First-principles data

Calculations on B3 BeS ((110) biaxial strain, ε = -1%) with sX-LDA yield a lowest zone-center optical phonon frequency (negative if imaginary) of 600.3 cm⁻¹.

With optB86b-vdW, we obtain for VRhGe (space group F-43m, No. 216) a lowest zone-center optical phonon frequency (negative if imaginary) of 214.9 cm⁻¹.

With PBEsol, we obtain for Ru3As7P5 (space group P1, No. 1) (remark: doubtful) a static relative permittivity of 25.9.

Calculations on TaSi (space group Pnma, No. 62) (+1% strain along [001], no Poisson relaxation) with HSEsol+SOC yield a near-Fermi-level density of states (DOS, window half-width ≈ 0.2 eV) of 0.403 states/eV per atom, a total energy per atom referenced to zero strain of 2.085 meV atom⁻¹ and a uniaxial stress (tension positive) of 4.446 GPa.

With HSE06, we obtain for Mg3Hf2ZrIr3In3 (space group Imm2) a computed E_gap of 1.15 eV.

Calculations on PbCdSn2Se4 (space group Pmmm, No. 47) with SevenNet-0 (machine-learned potential) yield a cell volume per atom of 27.1 Å³ per atom.

Calculations on delafossite CuGaO2 (ε_biax = +1% in the (10-10) plane, all other strains zero) with r2SCAN yield a computed E_gap of 1.16 eV. As measured, unstrained CuGaO2 (R-3m) has a band gap of 2.55 eV (powder, optical absorption).

With r2SCAN+D3(BJ), we obtain for CIN (space group R3m, No. 160) a cell volume per atom of 25.7 Å³ per atom.